NaMnCl3 (R-3): theory against experiment

Lattice constant a: calculated: HSE06 6.628 Å; PBEsol 6.523 Å; r2SCAN 6.576 Å | expt.: 6.591 Å (ilmenite type, single crystal, single-crystal X-ray diffraction)
Volume: calculated: SevenNet-0 (machine-learned potential) 23.98 Å³/atom; r2SCAN 23.2 Å³/atom; PBE 23.99 Å³/atom; HSE06 23.77 Å³/atom; HISS 23.58 Å³/atom; r2SCAN+U 23.4 Å³/atom; r2SCAN+U+rVV10 22.89 Å³/atom; SevenNet-l3i5 (machine-learned potential) 23.98 Å³/atom; LDA 21.29 Å³/atom; PET-OMat-S (machine-learned potential) 23.96 Å³/atom; r2SCAN+rVV10 22.69 Å³/atom; MACE-MPA-0 (machine-learned potential) 24.02 Å³/atom; PBEsol 22.72 Å³/atom | expt.: 23.36 Å³/atom (diffraction)
Density: calculated: r2SCAN+U+rVV10 2.67 g/cm³; PBEsol 2.693 g/cm³; HSE06 2.575 g/cm³; r2SCAN+U 2.61 g/cm³; r2SCAN+rVV10 2.7 g/cm³; r2SCAN 2.64 g/cm³; PBE 2.55 g/cm³ | expt.: 2.62 g/cm³ (ilmenite type, 293 K, immersion in toluene)